Zr5Sn3 in P63/mcm
functional: DFT-LDA
net moment: 0.0 μB per atom

Ba₂ZnS₃ in Pnma
functional: HSE
calculated least direct gap: 2.94 eV
experiment: band gap 3.18 eV (powder, optical absorption spectrum)